In experiments on TiCl2 (P-3m1), the density is 3.13 g/cm³ (298 K, printed as relative density). With HSE06+D3, we obtain for TiCl2 [R3m] an a of 3.220 Å, a cell parameter along the c axis of 19.14 Å, a calculated density of 3.442 g/cm^3 and a mean NN distance of 2.435 Å. When CsPbBr3 (Pnma) is measured, a = 8.261 Å (powder XRD, on the paper's own axes) and the density is 4.86 g/cm³ (orthorhombic). Calculations on orthorhombic CsPbBr3 with r²SCAN yield an a of 9.849 Å, a cell length b of 4.612 Å, a cell parameter along the c axis of 16.94 Å, a calculated density of 5.005 g/cm^3, a mean NN distance of 3.116 Å and a shortest Cs–neighbor distance in the first coordination shell of 3.701 Å. Measurements on TaTe4 (P4/mcc) find a = 6.51, c = 6.81 Å (powder X-ray diffraction). With r²SCAN, we obtain for TaTe4 [P4/mcc] an a of 6.625 Å, a cell parameter along the c axis of 6.924 Å, a calculated density of 7.555 g/cm^3 and a mean NN distance of 2.892 Å. With HSE, we obtain for MgAs2O6 [P-31m] an a of 4.758 Å, a cell parameter along the c axis of 4.559 Å, a calculated density of 5.019 g/cm^3 and a mean NN distance of 1.857 Å. Calculations on BaCrNiAs2 [I-4m2] (at 16 GPa) with r²SCAN yield an a of 3.799 Å, a cell parameter along the c axis of 12.34 Å, a calculated density of 7.418 g/cm^3, a mean NN distance of 2.508 Å, a shortest Ni–neighbor distance in the first coordination shell of 2.336 Å and a maximum distance from Ni to its first-shell neighbors of 2.336 Å. Calculations on RbBeCl3 [Cmc21] with r²SCAN yield an a of 6.925 Å, a cell parameter along the c axis of 5.759 Å, a calculated density of 2.462 g/cm^3, a mean NN distance of 2.276 Å and an average Cl nearest-neighbor distance of 2.011 Å. With r²SCAN, we obtain for Cs2ScAlTe4 [C2] an a of 8.454 Å, a cell length b of 13.62 Å, a cell parameter along the c axis of 6.628 Å, a calculated density of 4.016 g/cm^3, a mean NN distance of 2.996 Å and a β (conventional cell) of 113.2 deg. With r²SCAN, we obtain for VIr2Zn [P4/mmm] ((001) in-plane biaxial strain of +1%) an a of 2.854 Å, a cell parameter along the c axis of 6.761 Å, a calculated density of 15.10 g/cm^3, a mean NN distance of 2.616 Å, a shortest Ir–neighbor distance in the first coordination shell of 2.599 Å and a maximum distance from Ir to its first-shell neighbors of 2.854 Å. With r²SCAN, we obtain for MgCuInTe3 [Cm] an a of 14.82 Å, a cell length b of 4.467 Å, a cell parameter along the c axis of 6.308 Å, a calculated density of 5.143 g/cm^3, a mean NN distance of 2.660 Å and a β (conventional cell) of 115.2 deg. Measurements on Zn2PN3 (Cmc21) find a = 9.378, b = 5.477, c = 4.924 Å (powder X-ray diffraction, on the paper's own axes). With r²SCAN, we obtain for Zn2PN3 [Cmc21] (-1% biaxial strain in the (010) plane) an a of 9.236 Å, a cell length b of 5.489 Å, a cell parameter along the c axis of 4.882 Å, a calculated density of 5.468 g/cm^3, a mean NN distance of 1.750 Å and a shortest N–neighbor distance in the first coordination shell of 1.609 Å. With HSE, we obtain for InGaAl2Sb2As2 [Cm] (+2.4% uniaxial strain along [010]) an a of 14.02 Å, a cell length b of 4.349 Å, a cell parameter along the c axis of 7.349 Å, a calculated density of 4.763 g/cm^3, a mean NN distance of 2.552 Å and a shortest Sb–neighbor distance in the first coordination shell of 2.630 Å. With r²SCAN, we obtain for BaCoIrCu [Cm] an a of 7.335 Å, a cell length b of 4.237 Å, a cell parameter along the c axis of 6.125 Å, a calculated density of 8.606 g/cm^3, a mean NN distance of 2.621 Å and an average distance from Ir to its 6 nearest neighbors of 2.485 Å. With r²SCAN, we obtain for TiAlO3 [R-3] ((0001) in-plane biaxial strain of +1%) an a of 4.944 Å, a cell parameter along the c axis of 13.66 Å, a calculated density of 4.233 g/cm^3, a mean NN distance of 1.894 Å, a shortest O–neighbor distance in the first coordination shell of 1.863 Å and a maximum distance from O to its first-shell neighbors of 2.108 Å. When LaNbO4 (C2/c) is measured, a = 7.358, b = 11.538, c = 5.213 Å (single crystal, single-crystal X-ray diffraction, on the paper's own axes) and the density is 5.906 g/cm³ (monoclinic, powder, X-ray density, XRD unit cell). With GGA-PBEsol, we obtain for fergusonite LaNbO4 an a of 7.234 Å, a cell length b of 11.40 Å, a cell parameter along the c axis of 5.148 Å, a calculated density of 6.046 g/cm^3, a mean NN distance of 1.974 Å and a β (conventional cell) of 130.1 deg. With r²SCAN, we obtain for Mg3Cd2ZnTe6 [P-4m2] an a of 4.551 Å, a cell parameter along the c axis of 19.34 Å, a calculated density of 4.680 g/cm^3 and a mean NN distance of 2.773 Å. Calculations on Ca2Ag2Al [Immm] with GGA-PBEsol yield an a of 4.432 Å, a cell length b of 5.776 Å, a cell parameter along the c axis of 9.103 Å, a calculated density of 4.602 g/cm^3 and a mean NN distance of 2.853 Å.